First-principles data

Calculations on Ni2SiP (Pnma) (no spin) with r2SCAN yield an atomic volume of 12.3 Å³/atom.
With OFR2, we obtain for Ti29N35 (P-1, #2) an atomic volume of 9.9 Å³/atom.
With r2SCAN, we obtain for AlN (Cmc21) an atomic volume of 10.5 Å³/atom. In experiments on AlN (P63mc), the volume is 10.43 Å³/atom (diffraction).
Calculations on Mg5Rh2Pd (Immm, #71) with LDA yield an atomic volume of 15.4 Å³/atom.